Simulation summary

With PET-OMat-S (machine-learned potential), we obtain for Cd1 Ni1 Se1 Te1 [R3m] (remark: without LO-TO splitting) a highest phonon wavenumber at q = 0 (without LO–TO splitting) of 209 cm^-1.

With PET-OMat-S (machine-learned potential), we obtain for Ge1 O6 Si2 [C2] (+4.5% shear strain between [010] and [100]) (remark: without LO-TO splitting) a highest phonon wavenumber at q = 0 (without LO–TO splitting) of 1092 cm^-1.

With PBEsol, we obtain for SnGeO4 [Cmmm] (+2% biaxial strain in the (001) plane) (remark: without LO-TO splitting) a highest phonon wavenumber at q = 0 (without LO–TO splitting) of 738 cm^-1.

With PET-OMat-S (machine-learned potential), we obtain for C1 Nb2 Si1 [R-3m] (remark: without LO-TO splitting) a highest phonon wavenumber at q = 0 (without LO–TO splitting) of 621 cm^-1.

Calculations on Li2TaNbO6 [R-3] with LDA (remark: without LO-TO splitting) yield a highest phonon wavenumber at q = 0 (without LO–TO splitting) of 912 cm^-1.

Calculations on ordered AlAs0.75Sb0.25 [Pmm2] (-0.8% biaxial strain in the (100) plane) with PBE (remark: without LO-TO splitting) yield a highest phonon wavenumber at q = 0 (without LO–TO splitting) of 366 cm^-1.

With PET-OMat-S (machine-learned potential), we obtain for Ag1 Cu2 Ga1 [F-43m] (remark: without LO-TO splitting) a highest phonon wavenumber at q = 0 (without LO–TO splitting) of 178 cm^-1.

With SevenNet-0 (machine-learned potential), we obtain for TaMo [Pm-3m] (remark: without LO-TO splitting) a highest phonon wavenumber at q = 0 (without LO–TO splitting) of 124 cm^-1.

Calculations on wurtzite CdSe (-2% uniaxial strain along [0001]) with PBE (remark: without LO-TO splitting) yield a highest phonon wavenumber at q = 0 (without LO–TO splitting) of 178 cm^-1.

With EAM (force field), we obtain for Co1 Ni2 Pt1 [Pmmm] (remark: without LO-TO splitting) a highest phonon wavenumber at q = 0 (without LO–TO splitting) of 294 cm^-1.

Calculations on Li4 Pb1 Sn1 Zn2 [R-3m] with SevenNet-l3i5 (machine-learned potential) (remark: without LO-TO splitting) yield a highest phonon wavenumber at q = 0 (without LO–TO splitting) of 293 cm^-1.

With PBE, we obtain for cubic perovskite BaTiO3 (remark: without LO-TO splitting) a highest phonon wavenumber at q = 0 (without LO–TO splitting) of 452 cm^-1. Measurements on BaTiO3 (tetragonal perovskite, P4mm) find a highest zone-centre phonon of 520 cm⁻¹ (powder, 300 K, Raman spectroscopy).

With PBE, we obtain for an ultrathin sheet of I1 Tl1 (+1% biaxial strain in its plane) (remark: without LO-TO splitting) a highest phonon wavenumber at q = 0 (without LO–TO splitting) of 85 cm^-1.

Calculations on Ba6 Ga1 N5 [P63/mcm] with MACE-MPA-0 (machine-learned potential) (remark: without LO-TO splitting) yield a highest phonon wavenumber at q = 0 (without LO–TO splitting) of 493 cm^-1.

Calculations on rutile SnO2 (-1.5% uniaxial strain along [001]) with PBEsol (remark: without LO-TO splitting) yield a highest phonon wavenumber at q = 0 (without LO–TO splitting) of 736 cm^-1. When unstrained SnO2 (rutile, P42/mnm) is measured, the highest zone-centre phonon is 779.5 cm⁻¹ (powder, 80 K, Raman spectroscopy).

Calculations on HfNiGe [F-43m] (+2% biaxial strain in the (001) plane, other dimensions held) with MACE-MPA-0+D3(BJ) (machine-learned potential) (remark: without LO-TO splitting) yield a highest phonon wavenumber at q = 0 (without LO–TO splitting) of 215 cm^-1.